PBEsol gives S substituting for Cl in a sheet of YCl (5.56% S) (remark: doubtful) a DOS near EF (about ±0.4 eV) of 1.082 states/eV per atom.
r2SCAN gives Pt substituting for Os in Os in P63/mmc (1 in 36) a DOS near EF (about ±0.4 eV) of 0.562 states/eV per atom.
LDA gives GeSi2N4 (010) in P21/m (d_slab = 5.9 Å) (remark: doubtful: it includes the strain energy of another functional's geometry) a surface energy per unit area of 2.71 J/m2.
r2SCAN predicts that InAlO3 in R32 has a calculated energy band gap of 2.96 eV.
HSE06@PBE predicts that CdZnS2 in R3m has a calculated energy band gap of 2.23 eV.
PBE+D3 gives an In-for-Sn substitution in kesterite Cu2ZnSnS4 (sublattice concentration 1/4) a calculated largest eigenvalue gap in the neighborhood of the Fermi level of 0.273 eV and a calculated electronic gap between occupied and empty levels of 0.000 eV.
In experiments on PbF2 (Pnma), the volume is 16.01 Å³/atom (diffraction). CHGNet 0.3.0 (machine-learned potential) predicts that α-PbF2 in Pnma has an average volume per atom of 16.9 Å³/atom.
PBE predicts that ScNbB2 (100) in Pmn21 (d_slab = 6.3 Å) has a surface energy per unit area of 2.54 J/m2.
MACE-MPA-0 (machine-learned potential) predicts that a neutral Zr-on-Ti antisite defect in ZrTiO4 in I-4m2 (-1% biaxial (001) strain, 30-atom supercell, elemental reference states) has a formation enthalpy of -0.76 eV.
PBE gives AlGaPAs in I212121 an enthalpy of formation of -0.46 eV/atom.
r2SCAN predicts that In3GaSc2N6 in Cm has a me* of 0.29 m_0.
optB88-vdW gives a Sn-for-Al substitution (next to 3 As and 1 P) in In2Al2P3As in R3m (sublattice concentration 1/8) a calculated largest eigenvalue gap in the neighborhood of the Fermi level of 0.712 eV and a calculated electronic gap between occupied and empty levels of 0.000 eV.
MACE-MPA-0 (machine-learned potential) gives a neutral Hf-on-Zr antisite defect in HfZrO4 in Pc (24-atom supercell, referenced to the pure elements) a formation enthalpy of -0.61 eV.
PBE predicts that NbW3S4Se4 in Cm (remark: doubtful: it includes the strain energy of another functional's geometry) has an alloy formation enthalpy from the Cm parent compounds WSSe and NbSSe of 6.765 meV per atom.
r2SCAN+D3(BJ) predicts that an ultrathin sheet of SnO2 in P63mc (3L) (remark: doubtful) has a directionally averaged hole effective mass (harmonic mean) of 7.132 m_0.
PBE+D3(BJ) predicts that a sheet of PbZrS2F2 in P4mm (1 layer) (remark: doubtful) has an IP of 6.76 eV.
As measured, bulk Y2O3 (Ia-3) has a band gap of 5.6 eV (approximate value). LDA predicts that the (0001) surface of A-type Y2O3 in P-3m1 (17.7 Å film) has a calculated lowest direct bandgap of 4.355 eV.
LDA gives a neutral Se-site vacancy (next to 3 W) in TaW2SnSe3S5 in P3m1 (48 atoms per supercell) a DOS near EF (about ±0.4 eV) of 0.338 states/eV per atom.
PBE+D3(BJ) predicts that a neutral Sb-site vacancy (site 1 of 2) in Sb4Se3Te3 in P-1 (30 atoms per supercell) has an average outward relaxation of the first-neighbor shell around the defect of -0.028 angstrom and a maximum host-atom displacement of 0.356 angstrom.
r2SCAN predicts that Ti5Nb in Cm has an enthalpy of formation of 0.05 eV/atom.
r2SCAN gives a Si-for-Ga substitution (site 2 of 2) in Ga2NbSbO8 in Cm (sublattice concentration 1/8) a length of lattice vector a of 12.38 angstrom, a b of 3.821 angstrom, a unit-cell edge length c of 6.586 angstrom, an avg. dopant–NN distance (6 neighbors) of 1.821 angstrom and a lattice volume change on a per-atom basis of -0.520 %.
PBEsol gives HfTiO4 (110) in I41md (d_slab = 4.7 Å) a surface energy per unit area of 1.00 J/m2.
When Fe (bcc, Im-3m) is measured, the mean surface energy is 2.1 J/m². LDA gives the (110) surface of bcc Fe in Im-3m (9.9 Å film) (remark: doubtful: it includes the strain energy of another functional's geometry) a surface energy per unit area of 3.33 J/m2.
PBE+D3(BJ) gives a neutral S-on-W antisite defect in TaWSSe3 in P3m1 (24 atoms per supercell) a DOS near EF (about ±0.4 eV) of 0.551 states/eV per atom.
As measured, LiNbO3 (R3c) has a formation enthalpy of -2.8299 eV/atom (hexagonal, 298 K). WC predicts that trigonal LiNbO3 (remark: doubtful: it includes the strain energy of another functional's geometry) has an enthalpy of formation of -2.65 eV/atom.
r2SCAN predicts that a neutral Ta vacancy in TiNb2TaC4 in P2/m (32-atom cell) has an average outward relaxation of the first-neighbor shell around the defect of 0.060 angstrom and a maximum host-atom displacement of 0.094 angstrom.
PBE+U predicts that a Mg-for-Sc substitution in Sc2Ti2O7 in C2/m (Mg doping level: 25%) has a total spin magnetic moment of the cell of 1 μB and a highest spin magnetic moment among all atomic sites of 0.135 μB.
PBEsol predicts that L21 Ni2MnIn (110) (d_slab = 8.4 Å) has an average nearest-neighbor distance of 2.493 angstrom, a distance between the top and bottom atomic planes of the slab of 6.967 angstrom and a shortest nearest-neighbor distance of 2.444 angstrom.
PBE predicts that HfZrCN (11-20) in R3m (d_slab = 8.1 Å) (remark: doubtful: it includes the strain energy of another functional's geometry) has a surface energy per unit area of 3.10 J/m2.
MS2 predicts that orthorhombic OsB2 (100) in Pmmn (d_slab = 8.6 Å) has a DOS near EF (about ±0.2 eV) of 0.233 states/eV per atom.
PET-OMat-S (machine-learned potential) predicts that a Si-for-Al substitution in Ga2AlPAs2 in I-4m2 (sublattice concentration 1/5) has a substitution energy E_sub of 1.16 eV.
Experimentally, GaSe (P63/mmc) has a hole mass of 0.2 m_e (hexagonal, along c). GLLB-SC predicts that 2H β-GaSe has a directionally averaged hole effective mass (harmonic mean) of 0.324 m_0.